vdW-DF gives a 2D sheet of molybdenum diselenide (double layer, interlayer rotation 180°, Se–Se eclipsed across the interface) an electron affinity of 4.0 eV.
GGA-PBE gives calcite-type aluminum orthoborate a hole mass (harmonic mean over directions) of 1.284 m_e.
PBEsol+D3(BJ) predicts that zinc-blende gallium phosphide [F$\bar{4}$3m] has a volume of 20 Å³ per atom. In experiments on it, the volume is 20.24 Å³/atom (diffraction).
LDA predicts that a 2D sheet of tungsten disulfide (bilayer, 0° twist, S atop S) has an electron affinity of 4.1 eV.
r²SCAN predicts that trigonal C$_{2}$Cs$_{2}$Pd [P$\bar{3}$m1] has a formation energy of -0.1 eV per atom.
MACE-MPA-0 (machine-learned potential) gives triclinic As$_{4}$CGe$_{2}$O$_{2}$Si [P1] ((2,2) superlattice) a formation energy of -0.3 eV per atom.
PBE+D3(BJ) predicts that trigonal MoS$_{2}$Te$_{2}$W [P3m1] ((2,2) superlattice) has a volume of 20 Å³ per atom.
GGA-PBE gives monoclinic GePdPtSi [Pm] ((1,1) superlattice) a density of states within about 0.4 eV of the Fermi level of 0.275 states/eV per atom.
PET-OMat-S (machine-learned potential) predicts that rhombohedral Br$_{3}$Cl$_{3}$Cs$_{2}$Pb$_{2}$ [R$\bar{3}$m] ((1,1) superlattice) has a volume of 40 Å³ per atom.
LAK predicts that monoclinic AlAsGaSb [Pc] ((2,2) superlattice) (remark: doubtful: it includes the strain energy of another functional's geometry) has a formation energy of -0.4 eV per atom.
GFN1-xTB (tight binding) gives orthorhombic Al$_{4}$As$_{4}$GaInP$_{2}$ [Pmm2] ((1,1) superlattice) a shear modulus (Hill average) of 27.55 GPa, a Young's modulus (Hill average) of 72.41 GPa, a Poisson's ratio (Hill average) of 0.314, a Vickers hardness (empirical estimate) of 4.160 GPa, a longitudinal speed of sound in a polycrystal of 5.015 km/s and a transverse speed of sound in a polycrystal of 2.610 km/s.
r²SCAN gives trigonal AlNaS$_{2}$ [P3m1] a volume of 23 Å³ per atom.